Calculated properties

When the (100) surface of IrGa3 (P42/mnm) (6.5 Å film) is calculated with DFT (PBEsol), the density of electronic states g(E) within roughly 0.2 eV on either side of the Fermi level is 0.475 states/eV per atom. We ran DFT-LDA on monoclinic Ga4In2PSb5 (#6) and found that its formation enthalpy is -0.15 eV/atom. We ran optB88-vdW on a sheet of TaMoSe4 (Cm) (2 layers) and found that its energy of cleavage is 0.45 J m⁻². As measured, the (110) surface of ZnSe (F-43m) has an ionisation energy of 6.82 eV ((110) face, photothreshold). We ran LDA+U on the (110) surface of zinc-blende ZnSe (F-43m) (4.1 Å film) and found that its valence band maximum below the vacuum level is 6.23 eV. We ran optB88-vdW on a (110)-oriented film of Ga2NbSc (thickness ≈ 8 Å) and found that its electron work function is 3.95 eV. When a V_Sb× center in rhombohedral Sb2Te3 (antimony telluride) (#166) (supercell of 35 atoms, under tellurium-rich conditions) is calculated with DFT-LDA (remark: doubtful: it includes the strain energy of another functional's geometry), the E_f is 1.10 eV. We ran PBE0@PBE on a nanosheet of monoclinic Ge2AsP (#8) (N = 2 layers) (remark: doubtful) and found that its valence band maximum below the vacuum level is 5.39 eV. Experimentally, SiO2 (phase not stated) has a band gap of 9.0 eV (300 K). We ran B3LYP on coesite (silica) and found that its theoretical width of the largest electronic gap close to EF is 8.052 eV and its theoretical electronic gap between occupied and empty levels is 8.052 eV. In the lab, GaAlO3 (alloy, R-3c) shows a band gap of 6.45 eV (film, XPS energy-loss onset). When Cd substituting for Al in GaAlO3 (P-1) (1 in 6) is calculated with PBE+D3(BJ), the theoretical width of the largest electronic gap close to EF is 2.845 eV and the theoretical electronic gap between occupied and empty levels is 0.000 eV. We ran PET-OMAD-S (machine-learned potential) on orthorhombic AgK2As (#63) and found that its formation enthalpy is -0.37 eV/atom. We ran DFT (PBEsol) on monoclinic SnGe3Si2N8 (#6) and found that its unit-cell parameter a is 7.908 angstrom, its b is 3.073 angstrom and its lattice parameter c is 8.036 angstrom. When monoclinic Ga2AlLi3O6 (#12) is calculated with revPBE, the transverse acoustic velocity vT in polycrystalline form is 4.136 km/s and the θD from the mean sound velocity is 654.8 K. We ran PET-OMat-S+D3(BJ) (machine-learned potential) on monoclinic Mo3WS8 (#8) (remark: without LO-TO splitting) and found that its maximum zone-center phonon frequency (no LO-TO splitting) is 449 cm⁻¹. We ran DFT (r2SCAN) on a V_C× center in monoclinic Hf5C2N3 (#12) (supercell size: 30 atoms, reference: pure elements) (remark: doubtful: it includes the strain energy of another functional's geometry) and found that its E_f is 2.18 eV. We ran r²SCAN+rVV10 on costibite cobalt antimony sulfide (#31) and found that its density of electronic states g(E) within roughly 0.4 eV on either side of the Fermi level is 0.150 states/eV per atom. When In2AlGaO6 (R3) is calculated with DFT (PBEsol), the CBM effective mass is 0.23 m_e.